With r2SCAN+rVV10, we obtain for monoclinic La3Si3Cl2 (C2/m, No. 12) a net magnetic moment μ of 0.00 μB/atom.
With r2SCAN meta-GGA, we obtain for orthorhombic Lu2Ni2Sn (Immm, No. 71) a ΔEf of -0.58 eV atom⁻¹.
With HSE06 hybrid DFT, we obtain for La3(B3O6)(BH4)2(BO3)(OH) (Pm) (remark: without LO-TO splitting) a highest-frequency Γ mode without LO–TO splitting of 3817 cm⁻¹.
With r2SCAN, from the Fermi surface, we obtain for hexagonal ScAuSi (P63mc, No. 186) a ⟨ωp⟩ of 1.21 eV.
With r2SCAN+rVV10, we obtain for Pb2ThSi2O8 (R-3m) a ρ of 8.06 g cm⁻³, an E_compound − E_competing phases of 67 meV per atom and a cohesive energy per atom of 6.22 eV atom⁻¹.
Calculations on orthorhombic Li2BeF4 (Pnma, No. 62) with r2SCAN+rVV10 yield a ΔEf of -3.36 eV atom⁻¹. When Li2BeF4 (R-3) is measured, the formation enthalpy is -2273 kJ/mol (298 K, Kubaschewski's thermochemical tables).
With r2SCAN meta-GGA, we obtain for tetragonal Mg2AgH (I-4m2, No. 119) a theoretical band gap Eg of 0.00 eV.
Calculations on tetragonal SrPt2Zn2 (I4/mmm, No. 139) with r2SCAN meta-GGA yield a net magnetic moment μ of 0.00 μB/atom.